Calculated properties

Formula	Symmetry	System	experiment	Functional	Volume [Å³ per atom]
C15 TiCo2	Fd-3m	uniaxially strained by +3% along [001]	unstrained TiCo2 (Fd-3m): volume 12.55 Å³/atom (diffraction)	EAM (force field)	13.2